Simulation summary

Compound & Symmetry & System & experiment & Functional & Remark & Result \\
\hline
Cd$_{2}$MgTe$_{6}$Zn$_{3}$ & Cm, monoclinic & - & - & r²SCANh & - & computed band gap E$_{g}$ 1.95 eV \\
CoGeTi & P6$_{3}$mc, hexagonal & - & - & r2SCAN meta-GGA & - & transverse wave speed c$_{T}$ in a polycrystalline solid 3.174 km/s; elastic Debye temperature θ$_{D}$ 440.3 K \\
HgIn$_{5}$Y$_{6}$ & Cmmm, orthorhombic & - & - & MS1 & doubtful: it includes the strain energy of another functional's geometry & formation enthalpy -0.63 eV per atom \\
Bi$_{4}$STe$_{5}$ & Cm, monoclinic & - & - & HSEsol & - & computed smallest valence-to-conduction band gap at the same k-point 0.817 eV \\
C$_{6}$H$_{3}$Cl$_{2}$NO$_{2}$ & P2$_{1}$/m, monoclinic & - & a = 3.812, b = 13.645, c = 6.898 Å (single crystal, 100 K, single-crystal X-ray diffraction, on the paper's own axes) & r²SCAN+D3(BJ) & - & lattice parameter a 3.791 Å; unit-cell parameter b 13.61 Å; c 6.797 Å; D$_{calc}$ 1.825 g/cm3; mean NN distance 1.269 Å; conventional unit cell angle β 95.30 ° \\
Fe$_{8}$MnNi$_{3}$ & Pmmm, orthorhombic & - & - & DFT (PBEsol) & - & average volume per atom 11.1 Å3/atom \\
OSmSn & P4/nmm, tetragonal & using the LuSnO cell parameters & - & MACE-MPA-0 (machine-learned potential) & - & elastic stiffness c44 15.44 GPa; polycrystalline Poisson's ratio ν (Hill average) 0.374; polycrystalline longitudinal sound velocity 4.186 km/s; transverse wave speed c$_{T}$ in a polycrystalline solid 1.878 km/s; elastic Debye temperature θ$_{D}$ 235.6 K \\
CuLiO$_{4}$Sr$_{2}$ & P4/mmm, tetragonal & - & - & N12 & - & average volume per atom 12.9 Å3/atom \\
HfCuIr2Co2Al2 & P-4m2 & -1.5% biaxial strain in the (001) plane & - & PET-OMAD-S (machine-learned potential) & - & energy difference ΔE with respect to the unstrained lattice 3.022 meV atom⁻¹; mean in-plane stress σ$_{∥}$ (positive = tensile) -2.263 GPa \\
FeN & I4/mmm, tetragonal & - & - & DFT (PBEsol) & - & transverse wave speed c$_{T}$ in a polycrystalline solid 3.463 km/s; elastic Debye temperature θ$_{D}$ 577.2 K \\
C$_{2}$HgN$_{2}$Se$_{2}$ & P2$_{1}$/c, monoclinic & - & - & DFT-LDA & - & average electron effective mass 1.00 m0 \\
BiF$_{6}$V & R$\bar{3}$, rhombohedral & - & - & LAK & - & maximum local spin moment 1.882 μ_B \\